DFT results

## La3 Rh1 Sn2 Zn3 (P-62m, hexagonal)
mBEEF results
density of states within about 0.2 eV of the Fermi level: 0.376 states/eV per atom

## BaYMn4P4 (P4/mmm), at 4.5 GPa
DFT-PBEsol results
density of states within about 0.2 eV of the Fermi level: 0.746 states/eV per atom
spin polarisation near the Fermi level: -29.15 %
largest spin moment on one atom: 1.322 μB
magnetocrystalline anisotropy (positive for an easy axis): 0.087 meV/atom
magnetocrystalline anisotropy per volume (positive for an easy axis): 0.913 MJ/m³
orbital moment of the most magnetic element: 0.013 μB

## Nb2C (P-3m1), +1.5% biaxial strain in the (10-10) plane
LAK results
density of states within about 0.2 eV of the Fermi level: 0.291 states/eV per atom
mean Fermi velocity: 3.714 10⁵ m/s

## Au5 Mg1 (P-62m, hexagonal)
hybrid DFT (HSE06) results
density of states within about 0.2 eV of the Fermi level: 0.224 states/eV per atom

## Hf3 P4 (C2/m, monoclinic)
DFT-PBEsol results
density of states within about 0.2 eV of the Fermi level: 0.220 states/eV per atom

## Al2 Ni1 Rh1 (Imm2, orthorhombic)
DFT-PBEsol results
density of states within about 0.2 eV of the Fermi level: 0.548 states/eV per atom
mean Fermi velocity: 4.375 10⁵ m/s

## Al1 Co1 Cu1 Ru1 (P4mm, tetragonal), +4.5% shear deformation between [001] and [110]
DFT-PBEsol results
density of states within about 0.2 eV of the Fermi level: 1.172 states/eV per atom
mean Fermi velocity: 2.570 10⁵ m/s
spin polarisation near the Fermi level: -38.91 %
largest spin moment on one atom: 1.060 μB
energy relative to the unstrained cell: 11.59 meV/atom
shear stress: 6.840 GPa

## Ta3B4 (Immm), -1.2% biaxial strain in the (001) plane
DFT-PBEsol results
density of states within about 0.2 eV of the Fermi level: 0.253 states/eV per atom
energy relative to the unstrained cell: 6.656 meV/atom
mean in-plane stress, positive in tension: -8.185 GPa

## YGe2 (I41/amd), -2% biaxial strain in the (001) plane
SCAN+rVV10 results
density of states within about 0.2 eV of the Fermi level: 0.349 states/eV per atom

## bcc Fe (Im-3m), +3% biaxial strain in the (110) plane, other dimensions held
LDA (VWN) results
density of states within about 0.2 eV of the Fermi level: 1.000 states/eV per atom
mean Fermi velocity: 3.930 10⁵ m/s
spin polarisation near the Fermi level: 43.47 %
largest spin moment on one atom: 2.181 μB
measured: unstrained Fe (Im-3m): ordered moment 2.2 μB (for Fe, neutron scattering)

## C1 V2 Zr1 (Cmcm, orthorhombic), (010) biaxial strain, ε = +2.4%
v2-sregTM results
density of states within about 0.2 eV of the Fermi level: 0.776 states/eV per atom

## In1 Sb2 Sn1 (P4/mmm, tetragonal), (001) biaxial strain, ε = -1%
PBEsol+D3(BJ)-ATM+SOC results
remark: doubtful: the k-mesh, or the interpolation on it, may be too coarse
density of states within about 0.2 eV of the Fermi level: 0.477 states/eV per atom
mean Fermi velocity: 8.780 10⁵ m/s

## In1 Sb2 Zn2 (I4/mmm, tetragonal), (110) biaxial strain, ε = +1.2%
DFT (r2SCAN) results
density of states within about 0.2 eV of the Fermi level: 0.297 states/eV per atom
energy relative to the unstrained cell: 0.387 meV/atom
mean in-plane stress, positive in tension: 0.317 GPa

## NiAs-type niobium monosulfide (P63/mmc, hexagonal), [1-100] axis strained uniaxially by +3%
LAK results
density of states within about 0.2 eV of the Fermi level: 0.638 states/eV per atom
mean Fermi velocity: 5.561 10⁵ m/s

## Mn1 Sn2 Zr6 (P-62m, hexagonal), at 2 GPa
SOGGA11 results
density of states within about 0.2 eV of the Fermi level: 1.117 states/eV per atom

## Cu1 Ga2 Zn1 (Cmcm, orthorhombic)
optB88-vdW results
density of states within about 0.2 eV of the Fermi level: 0.250 states/eV per atom

## C3 Ta2 W2 (C2/m, monoclinic)
EV93 results
density of states within about 0.2 eV of the Fermi level: 0.315 states/eV per atom

## Cd1 F6 Li1 Rb2 (Fm-3m, cubic)
optB88-vdW results
density of states within about 0.2 eV of the Fermi level: 0.860 states/eV per atom

## Li1 Pt4 Sc5 (P4/mmm, tetragonal), biaxially strained by -2.4% in the (001) plane, cell otherwise fixed
DFT (r2SCAN) results
density of states within about 0.2 eV of the Fermi level: 0.659 states/eV per atom
mean in-plane stress, positive in tension: -7.031 GPa

## Al6 Cu2 Ni1 Pt1 (P3m1, trigonal)
rSCAN results
density of states within about 0.2 eV of the Fermi level: 0.175 states/eV per atom

## Hf1 Ni4 S4 (I-42m, tetragonal), (110) biaxial strain, ε = +0.5%
BLYP results
density of states within about 0.2 eV of the Fermi level: 0.875 states/eV per atom

## Co1 Cu1 P2 Y1 (I-4m2, tetragonal)
PBEsol+SOC results
density of states within about 0.2 eV of the Fermi level: 0.328 states/eV per atom

## Si2BGe (C2/m)
BLYP results
remark: doubtful: a label or description may not fit the structure that was computed
density of states within about 0.2 eV of the Fermi level: 0.468 states/eV per atom

## Al1 O4 W1 (Cmmm, orthorhombic), uniaxial strain ∥ [010]: +1.5%, transverse dimensions constant
DFT-PBEsol results
density of states within about 0.2 eV of the Fermi level: 0.228 states/eV per atom
energy relative to the unstrained cell: 2.950 meV/atom
uniaxial stress, positive in tension: 6.115 GPa